DFT results

With r2SCAN+rVV10, we obtain for cubic HfRu (100) deposited on cubic Mo$_3$Ga (100), fit 2 a work of separation W$_{sep}$ of 4.27 J/m^2, a shortest interatomic distance across the interface of 2.27 Å and a junction contact potential of -0.0563 eV.

Calculations on the trigonal CuScS$_2$ (11-20)/orthorhombic Ba$_2$ZnSb$_2$ (110) interface with r2SCAN+rVV10 with HSE06 band edges yield a valence band offset of CuScS$_2$ with respect to Ba$_2$ZnSb$_2$ of -1.45 eV and a conduction band offset of CuScS$_2$ with respect to Ba$_2$ZnSb$_2$ of -0.215 eV.

Calculations on CdSe/InAs (substrate: InAs(110)) with HSE06+SOC yield a valence band offset of CdSe with respect to InAs of -0.801 eV, a calculated bandgap of CdSe of 1.38 eV and a calculated bandgap of InAs of 0.300 eV.

Calculations on Pnnm OsP2(101) on Pnma SrZrO3(010) with r2SCAN+rVV10 yield a work of separation W$_{sep}$ of 1.72 J/m^2, a shortest interatomic distance across the interface of 1.70 Å and an interface dipole of 1.62 eV.

When Ga2O3 (C2/m) is measured, the shear modulus is 88 GPa (β, single crystal) and the Young's modulus is 209.3 GPa (single crystal, resonant ultrasound spectroscopy). Calculations on β-Ga$_2$O$_3$ with DFT-r2SCAN yield a modulus of rigidity (G) of 80 GPa and a Young's modulus of 208 GPa.

Calculations on a B2 TbMg (100) contact on tetragonal WO$_3$ (001) with r2SCAN+rVV10 with HSE06 band edges (remark: this method failed a lab check: a barrier's change between two metals on one substrate; 4f levels left out) yield an n-type barrier height of -0.978 eV and a p-type barrier height of 2.64 eV.

With r2SCAN+rVV10, we obtain for hexagonal NbAu$_2$ (11-20) deposited on tetragonal AgIn$_5$Se$_8$ (001) (remark: this method failed a lab check: work of separation) a work of separation W$_{sep}$ of 1.48 J/m^2.

With r2SCAN+rVV10, we obtain for Os (0001) on N-ended TaN (0001) (tungsten carbide type) a work of separation W$_{sep}$ of 3.87 J/m^2, an interfacial work of adhesion (bounded above by 2γ of the metal) of 3.87 J/m^2, a Young–Dupré contact angle of 86.4 ° and an interfacial distance of 1.59 Å.

With r2SCAN+rVV10, we obtain for P42/mnm TiO2(110) on P63/mmc MoTe2(0001), fit 2 a work of separation W$_{sep}$ of 0.304 J/m^2, a shortest interatomic distance across the interface of 3.18 Å and an interface dipole of 0.323 eV.

In experiments on NbSi2 (P6222), the formation enthalpy is -138 kJ/mol (298 K). Calculations on hexagonal NbSi$_2$ with DFT-r2SCAN yield a formation energy of -0.54 eV per atom.

Calculations on Fm-3m NaCl(100) on P-43m Cu3TaSe4(110), fit 3 with r2SCAN+rVV10 yield a work of separation W$_{sep}$ of 0.382 J/m^2, a shortest interatomic distance across the interface of 2.27 Å and an interface dipole of -1.29 eV.

With r2SCAN+rVV10, we obtain for Zn (0001) on Ta-ended ε-Fe2N-structured Ta$_2$N (0001) a work of separation W$_{sep}$ of 3.30 J/m^2, an interfacial work of adhesion (bounded above by 2γ of the metal) of 1.15 J/m^2, a Young–Dupré contact angle of 0 ° and an interfacial distance of 1.97 Å.

With r2SCAN+rVV10, we obtain for Pmn21 WTe2(001) on Pm-3n Mo3Ge(111) a work of separation W$_{sep}$ of 1.74 J/m^2, a shortest interatomic distance across the interface of 2.71 Å and a junction contact potential of 0.566 eV.

With r2SCAN+rVV10, we obtain for hexagonal Co (0001) deposited on hexagonal SrAgP (0001) (remark: this method failed a lab check: work of separation) a work of separation W$_{sep}$ of 2.18 J/m^2.

With r2SCAN+rVV10, we obtain for cubic Ge (100) deposited on cubic Li$_3$Sb (100), fit 3 a work of separation W$_{sep}$ of 1.29 J/m^2, a shortest interatomic distance across the interface of 2.59 Å and an interface dipole of 2.07 eV.

With r2SCAN+rVV10 with HSE06 band edges, we obtain for the orthorhombic GeS (100)/cubic NaCl (110) interface a valence band offset of GeS with respect to NaCl of 2.66 eV and a conduction band offset of GeS with respect to NaCl of -2.33 eV.

With r2SCAN+rVV10, we obtain for hexagonal Be (0001) deposited on fcc Cu (100), fit 4 a work of separation W$_{sep}$ of 3.44 J/m^2, a shortest interatomic distance across the interface of 2.14 Å and a junction contact potential of 0.847 eV.

Calculations on Ir (001) on rutile-structured SnO$_2$ (101) with r2SCAN+rVV10 with HSE06 band edges yield an n-type barrier height of 0.407 eV.

Calculations on trigonal SrMg$_2$Sb$_2$ (0001) deposited on tetragonal SnO$_2$ (100) with r2SCAN+rVV10 yield a work of separation W$_{sep}$ of 1.10 J/m^2, a shortest interatomic distance across the interface of 1.95 Å and an interface dipole of -2.03 eV.

With r2SCAN+rVV10 with HSE06 band edges, we obtain for the cubic PbS (100)/cubic Sc$_2$O$_3$ (100) interface a valence band offset of PbS with respect to Sc$_2$O$_3$ of 2.89 eV and a conduction band offset of PbS with respect to Sc$_2$O$_3$ of -2.35 eV.

With r2SCAN+rVV10, we obtain for α2-Ti$_3$Al (10-10) deposited on cubic GaSb (110) (remark: this method failed a lab check: work of separation) a work of separation W$_{sep}$ of 2.25 J/m^2.

Calculations on Pm-3m TlBr(110) on I-42d CuGaSe2(110) with r2SCAN+rVV10 yield a work of separation W$_{sep}$ of 0.447 J/m^2, a shortest interatomic distance across the interface of 2.54 Å and an interface dipole of -0.847 eV.

Calculations on α2-Ti$_3$Al (0001) deposited on tetragonal InGaP$_2$ (100) [zincblende (110)] with r2SCAN+rVV10 (remark: this method failed a lab check: work of separation) yield a work of separation W$_{sep}$ of 2.63 J/m^2.

Calculations on tetragonal Fe$_2$B (001) deposited on cubic TiC (100) with r2SCAN+rVV10 yield a work of separation W$_{sep}$ of 3.69 J/m^2, a shortest interatomic distance across the interface of 1.67 Å and a junction contact potential of 0.777 eV.